| compound | symmetry | system | method | remark | result | observed |
|---|---|---|---|---|---|---|
| TiCa4N4 | P-1, #2 | - | HSE | - | lattice constant a 5.966 Å; lattice constant b 5.999 Å; lattice constant c 8.958 Å | a = 5.976, b = 6.013, c = 8.988 Å (crystal structure determination, on the paper's own axes) |
| ZrCu2Na2S4 | C2/m, #12 | - | HSE | - | calculated smallest direct gap 0.916 eV | - |
| SnO(010) surface | P212121, #19 | 5.4 Å thick film | GGA-PBEsol | - | ionization potential 5.27 eV | SnO (P4/nmm): ionisation energy 4.65 eV (film, p-type, measured in air, photoelectron spectroscopy in air) |
| V2TiHfSe8 | - | 2D slab | HSE | doubtful | work function 5.72 eV | - |
| ordered Ga0.4Al0.6 | R-3m, #166 | neutral point defect Va_Al (next to 9 Al and 3 Ga), periodic cell with 65 atoms | HSE | - | density of states within about 0.4 eV of the Fermi level 0.336 states/eV per atom | - |
| C54 Al2Ru(010) surface | - | 10.0 Å thick film | TASK | - | work function 4.69 eV | - |
| Al5Ag7Y | C2, #5 | point defect Ge_Al (next to 6 Ag and 4 Al), substituted fraction x = 1/10 | GGA-PBEsol | - | density of states within about 0.4 eV of the Fermi level 0.303 states/eV per atom | - |
| AlIn2ScO6 | C2/m, #12 | point defect Lu_Sc, substituted fraction x = 1/4 | B1WC | - | calculated widest gap near the Fermi level 2.917 eV; calculated gap between filled and empty levels 2.917 eV | - |